Simulation summary

HfTa₂VRe₄ (R-3m, rhombohedral)
functional: DFT (r2SCAN)
E_f: -0.43 eV atom⁻¹

TiOS (P213)
functional: r2SCAN+U
E_f: -2.22 eV atom⁻¹

Ni₆O₇ (P-1, triclinic)
functional: r2SCAN+U
E_f: -1.10 eV atom⁻¹

NaP3 (C2221)
functional: DFT (r2SCAN)
E_f: -0.26 eV atom⁻¹

RbZnP (Cmce, orthorhombic)
functional: r2SCAN+rVV10
E_f: -0.53 eV atom⁻¹

NaO2 (C2/c)
functional: HSE06+D3
E_f: -0.82 eV atom⁻¹
measured: NaO2 (Fm-3m): formation enthalpy = -260.2 kJ/mol (298 K)

GaGeO₂N (C2/m, monoclinic)
functional: DFT (r2SCAN)
E_f: -1.29 eV atom⁻¹

Cr₃(P₂O₇)₂ (P-1, triclinic)
functional: r2SCAN+U
E_f: -2.43 eV atom⁻¹

LiTaO3 (P21/c)
functional: DFT (r2SCAN)
E_f: -2.88 eV atom⁻¹
measured: LiTaO3 (rhombohedral, R3c): formation enthalpy = -1416 kJ/mol, or -2.935 eV/atom (powder, 298 K, oxide melt solution calorimetry with thermochemical cycle)

ScSiO2N (C2/m)
functional: DFT (r2SCAN)
E_f: -2.71 eV atom⁻¹

TaW3B4 (Imm2)
functional: DFT (r2SCAN)
E_f: -0.51 eV atom⁻¹

LaScNb₆O₁₂ (P-31m, trigonal)
functional: r2SCANh
E_f: -2.99 eV atom⁻¹

TlPb₂Mg₂V₃O₁₂ (I4₁/acd, tetragonal)
functional: r2SCAN+U
E_f: -2.29 eV atom⁻¹

Ti₃Mo (Immm, orthorhombic)
functional: DFT (r2SCAN)
E_f: -0.05 eV atom⁻¹

tin antimonide (P6₃/mmc, hexagonal)
functional: DFT (r2SCAN)
E_f: 0.06 eV atom⁻¹

Sr₃MnV₂O₈ (P2₁, monoclinic)
functional: r2SCAN+U
E_f: -2.81 eV atom⁻¹

Tl₂PbVO₄ (P2₁/m, monoclinic)
functional: r2SCAN+U
E_f: -1.54 eV atom⁻¹

Ba₂PtSi (Cmcm, orthorhombic)
functional: DFT (r2SCAN)
E_f: -0.69 eV atom⁻¹

defect chalcopyrite cadmium thioaluminate (I-4, tetragonal)
functional: r2SCAN+rVV10
E_f: -1.15 eV atom⁻¹

ReAl₂ (I4/mmm, tetragonal)
functional: DFT (r2SCAN)
E_f: -0.29 eV atom⁻¹

Ca₂AgBiTe₄ (Cmmm, orthorhombic)
functional: r2SCAN+rVV10
E_f: -1.03 eV atom⁻¹

MgV₃O₆ (P1, triclinic)
functional: r2SCAN+U
E_f: -2.54 eV atom⁻¹

Sc₃NbN₄ (Pm-3m, cubic)
functional: DFT (r2SCAN)
E_f: -1.98 eV atom⁻¹

ScAlTeO6 (P42nm)
functional: HSEsol
E_f: -2.46 eV atom⁻¹

RbK2AgAl4O8 (P212121)
functional: r2SCAN+rVV10
E_f: -2.65 eV atom⁻¹

BiNbO4 (Pnna)
functional: r2SCANh
E_f: -2.30 eV atom⁻¹

Ba8AgP5 (P1)
functional: r2SCAN+rVV10
E_f: -1.16 eV atom⁻¹

Li₂CaSn₂Te₄ (R-3m, rhombohedral)
functional: r2SCAN+rVV10
E_f: -0.89 eV atom⁻¹

strontium digermanide (I4₁/amd, tetragonal)
functional: DFT (r2SCAN)
E_f: -0.53 eV atom⁻¹

double perovskite Ba2YSbO6 (Fm-3m)
functional: DFT (r2SCAN)
E_f: -2.95 eV atom⁻¹

lithium vanadium oxyfluoride (P6₃/mmc, hexagonal)
functional: r2SCAN+U
E_f: -2.67 eV atom⁻¹

delta-AuSn (P63/mmc)
functional: DFT (r2SCAN)
E_f: -0.13 eV atom⁻¹
measured: formation enthalpy = -30.5 kJ/mol (hexagonal, 298 K)